How well do first-principles methods describe RbCuO2 (Cmcm)?

Volume
- calculated, DFT (LDA): 18.09 Å³/atom
- calculated, PBEsol+D3(BJ): 18.32 Å³/atom
- calculated, DFT (PBE): 20.47 Å³/atom
- calculated, r2SCAN+rVV10: 18.89 Å³/atom
- calculated, SevenNet-l3i5 (machine-learned potential): 20.24 Å³/atom
- calculated, WC: 19.48 Å³/atom
- calculated, TM: 19.18 Å³/atom
- calculated, DFT (r2SCAN): 19.43 Å³/atom
- calculated, r2SCANh: 19.27 Å³/atom
- calculated, hybrid DFT (HSE06): 19.66 Å³/atom
- calculated, PET-OMAD-S (machine-learned potential): 19.23 Å³/atom
- calculated, r2SCAN+U+rVV10: 18.89 Å³/atom
- calculated, DFT (PBEsol): 19.24 Å³/atom
- calculated, r2SCAN+D3(BJ): 18.95 Å³/atom
- expt.: 19.50 Å³/atom (diffraction)